Computed values

compound, space group, case, theory, remark, mean atomic volume [Å3/atom], lab value
InAl5As3Sb3, P3m1, biaxially strained by -0.5% in the (11-20) plane, r2SCAN, -, 26.8, -
Cu2ZnSiSe2Te2, Fmm2, +1% uniaxial deformation along [001], LDA+U, -, 22.7, -
Ru4CuAl5, P-6m2, -, PBEsol, -, 13.7, -
FeAl, Cmcm, -, r2SCAN, -, 13.0, FeAl (Pm-3m): volume = 12.32 Å³/atom (diffraction)
TaCo2Al, Fm-3m, -2.25% biaxial strain in the (001) plane, optB88-vdW, -, 13.0, -
SnCd2Te3, Pmn21, -, PBEsol, -, 36.8, -
YPt2Cu3, Imm2, -, PBEsol, -, 15.4, -
RbY2AgS4, P-6m2, -, PBEsol+SOC, -, 23.5, -
ScO2, P-1, +3% uniaxial deformation along [001], r2SCAN+D3(BJ), -, 10.9, -
TaVSi2As2, P4mm, -, PBEsol, -, 14.9, -
K2N2F, C2/m, -, optPBE-vdW, -, 19.0, -
Mg3ZnO4, Pm-3m, -, r2SCAN, -, 9.4, -
MnP-type PdSi, Pnma, -3.6% uniaxial strain along [001], PET-OMat-S (machine-learned potential), -, 15.0, unstrained PdSi (Pnma): volume = 14.65 Å³/atom (diffraction)
SrCa2SSe2, Immm, -, SCAN+rVV10, -, 26.4, -
GeO2, I41/amd, -, r2SCAN, -, 10.4, GeO2 (P42/mnm): volume = 9.20 Å³/atom (diffraction)
Ta2GeC, R3m, -, r2SCAN, -, 14.1, -
GdSnN, P4/nmm, -, MACE-MPA-0 (machine-learned potential), -, 22.3, -
SnPbGe2, Pmc21, -, MACE-MPA-0 (machine-learned potential), -, 30.2, -
Sn4TiS4Se6, P3m1, biaxially strained by +0.75% in the (0001) plane, LDA, -, 23.0, -
NaZn2GaO4, I-42m, -, PBEsol, -, 12.2, -
Zr2Ge, I4/mcm, -, HSE06, -, 19.9, -
chalcopyrite BeGeN2, -, -, TM, -, 9.2, -
Sn5GeSi3C, Cm, -, PET-MAD-S 1.6 (machine-learned potential), -, 24.9, -
NiV, Pm-3m, -, LDA, doubtful, 11.5, -
In4GaP3As2, R3m, +1.5% uniaxial deformation along [11-20], PBEsol, -, 25.6, -
BaBe2Sb2, I4/mmm, -, PBEsol, -, 23.5, -
sulvanite Cu3NbS4, P-43m, -, r2SCAN, -, 20.6, "volume = 20.80 Å³/atom (294 K, diffraction)"
InAl3P2SbAs, Amm2, pressurized to 1.5 GPa, PET-MAD-S 1.6 (machine-learned potential), -, 23.9, -
ZrCoAl5, P4/mmm, -, AM05, -, 15.8, -
Cd2Hg2S3Te, Pm, -, PBEsol, -, 27.2, -
TaNb2Bi3, I41md, -, HISS, -, 22.2, -
Al7P4Sb3, R3m, -, r2SCAN, -, 24.1, -